crystal & symmetry & system & functional & ΔG_pbx (pH 7, −0.8 V) [eV per atom] & fraction of non-O, non-H atoms dissolved or released as gas at pH 7 and −0.8 V [%] & volume ratio of oxygen-containing solid products to the parent phase at pH 7 and −0.8 V \\
\hline
Sr4LaSe5 & I4/mmm & pH: 7 & a Pourbaix diagram (r2SCAN, with tabulated energies of ions and oxides) & 0.600 & 90 & 0.00 \\